At the DFT (PBEsol) level, Ag2Mg2AlV3O12 (space group Cc) shows a density of 4.57 g/cm³ and an energy above competing phases of 15 meV/atom.
At the r²SCAN+rVV10 level, Ba2GdO3I (space group P4/nmm) shows a density of 6.25 g/cm³, an energy above competing phases of 27 meV/atom and a cohesive energy of 5.73 eV/atom.
At the r2SCAN meta-GGA level, the (100) face of Si₂₇As₄ (space group I-43m) shows a work function of 4.80 eV.
At the r2SCAN meta-GGA level, Gd₆O(CO₃)₆(OH)₄ (space group P3) shows a shear modulus of 43 GPa and a Young's modulus of 114 GPa.
According to r²SCAN+U, AlInNi₁₅Si₇O₃₂ (space group Cm) has a bulk modulus of 216 GPa.
At the HSE06 hybrid DFT level, Y2RuPd (space group P4/mmm) shows a computed band gap of 0.00 eV.
At the r²SCAN+rVV10 level, CoTh (space group R-3m) shows a volume of 22.5 Å³ per atom. When CoTh (Cmcm) is measured, the volume is 21.16 Å³/atom (diffraction).
According to r2SCAN meta-GGA, Al₁₃Ti₇ (space group P4/mmm) has a largest atomic moment of 0.77 μB, a magnetisation of 0.00 T, a size of the spin polarisation at Fermi level of 0.00 % and a lead of parallel spins over the best other order of -16 meV per magnetic atom.
At the r2SCAN meta-GGA level, Al₆Co₈Sr₂NaGe₂ (space group P4/mmm) shows a density of 5.16 g/cm³, a cohesive energy of 4.20 eV/atom and a states at Fermi level of 0.329 per eV per atom.
According to r²SCAN+rVV10, Be2AlSbTe2 (space group Pmmm) has a density of 3.77 g/cm³, an energy above competing phases of 299 meV/atom and a cohesive energy of 3.31 eV/atom.
At the r2SCAN meta-GGA level, the (010) surface of BaIrO3 (space group C2/c) shows a surface energy of 0.81 J/m².
According to r²SCAN+rVV10, the (011) face of Ni₂GeSe (space group Pmma) (remark: perhaps lowered by a distortion) has a surface energy of 1.04 J/m².
According to r²SCAN+rVV10, Nb₁₆CsSi₄Te₁₆ (space group P4/m) has a volume of 28.2 Å³ per atom.
According to r²SCAN+rVV10, Al₂RhNi (space group Fm-3m) has a net magnetic moment of 0.00 μB per atom.
At the r2SCAN meta-GGA level, Zn₂Pt₅Mg (space group I4/mmm) shows a bulk modulus of 199 GPa.
According to r²SCAN+rVV10, TiMgCu₂Te₄ (space group P-42m) has a shear modulus of 10 GPa and a Young's modulus of 27 GPa.
According to r²SCAN+rVV10, CsPtGa4Sn2 (space group P4/mmm) has a formation energy of -0.27 eV per atom.
At the r²SCAN (on a learned potential's structures, which DFT didn't relax again where its forces were small, with any size correction from that potential's own relaxations) level, cubic lanthanum oxide (space group Ia-3) (ion: Cu, by: interstitial, directions: 1) shows a migration barrier for interstitial Cu along the easiest path of 1.33 eV.
At the r2SCAN meta-GGA level, Fe₂P (diiron phosphide) (space group R-3m) shows a shear modulus of 51 GPa and a Young's modulus of 132 GPa.
According to r2SCAN meta-GGA, the (110) face of ScBiO₄ (space group P2/c) has a surface energy of 1.03 J/m².
According to DD-r²SCANH with spin-orbit coupling, NbTlK₃O₃F₃ (space group I4mm) has an excess of the least direct gap over the band gap by DD-r2SCANH of 1.08 eV.
According to r2SCAN meta-GGA, WLiNa₃O₅ (space group P-1) has a volume of 11.3 Å³ per atom.
According to r²SCAN+rVV10, BeCd₃Te₄ (space group R3m) has a computed least direct gap of 1.47 eV.
At the r2SCAN meta-GGA level, Fe₄MoSb₄ (space group I4/m) shows a largest atomic moment of 2.71 μB, a magnetisation of 0.00 T, a size of the spin polarisation at Fermi level of 0.00 % and a lead of parallel spins over the best other order of -126 meV per magnetic atom.
According to r2SCAN meta-GGA, Ba₄As₂Se (space group Cc) has a density of 5.20 g/cm³, an energy above competing phases of -27 meV/atom and a cohesive energy of 4.01 eV/atom.
At the r2SCAN meta-GGA level, MgYKSeS₂ (space group R3m) shows a bulk modulus of 47 GPa.
According to r2SCAN meta-GGA, the (102) face of NiCu₂SiS₄ (space group Fmm2) has a surface energy of 0.68 J/m².
According to r²SCAN+rVV10, InZnCd₂MgLiS₆ (space group P2/m) has a density of 3.80 g/cm³, an energy above competing phases of 81 meV/atom and a cohesive energy of 3.41 eV/atom.
At the r²SCAN+rVV10 level, SiO₂ (silica) (space group Cmc2₁) shows a density of 1.99 g/cm³, an energy above competing phases of 31 meV/atom and a cohesive energy of 6.53 eV/atom. Measurements on SiO2 (cristobalite) find a cohesive energy of 1845 kJ/mol. Measurements on SiO2 (hexagonal quartz-like) find a density of 2.65 g/cm³.
According to r2SCAN meta-GGA, Ca₄H₈N₂ (space group Cm) has a density of 1.99 g/cm³, an energy above competing phases of 50 meV/atom and a cohesive energy of 3.29 eV/atom.
At the r²SCAN+rVV10 level, Mg3ZnTe4 (space group Pmn21) shows a formation energy of -0.89 eV per atom.
According to r2SCAN meta-GGA, IrGaBa₂O₂ (space group P4/nmm) has a shear modulus of 34 GPa and a Young's modulus of 90 GPa.